Computed values

YPtAl (space group #62) was studied in r²SCAN, where its bulk modulus B equals 121 GPa. NaCuSnSe₂ (space group #129) (temperature: 300, doping: 20) was studied in r²SCAN, where its N_v*K* for electrons (n = 10²⁰ cm⁻³, T = 300 K) equals 6.9, its thermoelectric power factor (PF) anisotropy ratio, best/worst axis, with electron doping optimized for the best axis (T = 300 K) equals 14.3, its p-type Fermi surface complexity factor N_v*K* at 10²⁰ cm⁻³ and 300 K equals 8.9 and its best-to-worst-axis S²σ ratio at 300 K, at the hole concentration that maximizes the best-axis S²σ equals 69.7. Within HSE06, BaCuO₂ (space group #63) is found to have a magnetic moment per atom of 0.0 Bohr magnetons per atom. K₂GeAs₂ (space group #72) was studied in r²SCAN, where its magnetic moment per atom equals 0.0 Bohr magnetons per atom. Within PBE, FeBe₃ (space group #194) is found to have a site magnetic moment (max.) of 1.07 Bohr magnetons, a magnetic polarization J of 0.00 T, a magnitude of the spin polarisation P at the Fermi energy of 0.0 % and an energy advantage of parallel spin alignment over the best alternative arrangement of -15 meV per magnetic atom. UB₁₂ (space group #164) was studied in PBE, where its magnetic moment per atom equals 0.0 Bohr magnetons per atom. Tl2MnI6 (space group P4/mnc) was studied in r2SCAN+U, where its volume per atom equals 38 Å³ per atom. Within r²SCAN, RbLi₄Ca₂Sb₃ (space group #166) is found to have a G of 19.2 GPa and a Young modulus of 46 GPa. Na₃AlF₆ (space group #225) was studied in DD-r2SCANH, where its calculated band gap equals 12.9 eV. NbVN₂ (space group #187) was studied in r²SCAN, where its ρ_calc equals 7.33 g/cm³, its ΔE vs. competing phases equals 75 meV atom⁻¹, its cohesive energy equals 6.44 eV atom⁻¹ and its total DOS at the Fermi energy equals 0.10 per eV per atom. Within r²SCAN, Ba₂Mg(BO₃)₂ (space group #166) is found to have a G of 27 GPa and a Young modulus of 75 GPa. orthorhombic KSCN was studied in r²SCAN, where its calculated direct gap E_g^dir equals 4.55 eV. Within r²SCAN, Cs₂KYCl₆ (space group #225) is found to have a ρ_calc of 2.88 g/cm³, a ΔE vs. competing phases of 1 meV atom⁻¹ and a cohesive energy of 3.90 eV atom⁻¹. GdGaAl (space group #194) was studied in r²SCAN, where its ρ_calc equals 6.44 g/cm³, its ΔE vs. competing phases equals 31 meV atom⁻¹, its cohesive energy equals 4.11 eV atom⁻¹ and its total DOS at the Fermi energy equals 0.41 per eV per atom. When HfOs (Pm-3m) is measured, the volume is 16.99 Å³/atom (diffraction). Within a learned potential, at 300 K with vibrations, on a structure that the potential relaxed and DFT didn't, B2 HfOs is found to have a volume at 300 K from a machine-learned potential including vibrational effects of 17.12 Å³ per atom. Within r2SCAN+rVV10, RbLuHf2O6 (space group Pmc21) is found to have a volume per atom of 13 Å³ per atom.